Calculated properties

* TaTi2C2N in P-3m1: PBEsol atomic volume 10.1 A^3/atom
* Ca<sub>2</sub>Zn<sub>3</sub>O<sub>5</sub> in Immm, at 16 GPa: rigid-ion Morse (force field) atomic volume 10.4 A^3/atom
* GaAl2As3 in Cm: GFN1-xTB (tight binding) atomic volume 22.4 A^3/atom
* SiO<sub>2</sub> in P3<sub>2</sub>21, at 9 GPa: MACE-MPA-0 (machine-learned potential) atomic volume 11.3 A^3/atom; vs expt.: SiO2 (P3221) at ambient pressure: volume = 12.56 Å³/atom (diffraction)
* ordered GaSe<sub>0.875</sub>S<sub>0.125</sub> in Pm: PET-OMAD-S+D3(BJ) (machine-learned potential) atomic volume 22.5 A^3/atom
* WV3O8 in C2/m: r2SCAN atomic volume 10.4 A^3/atom
* W5Ta in Cmmm: r2SCAN atomic volume 16.3 A^3/atom
* Mg<sub>3</sub>GaAlO<sub>6</sub> in R3m, uniaxially strained by +1% along [0001]: PBE atomic volume 11.2 A^3/atom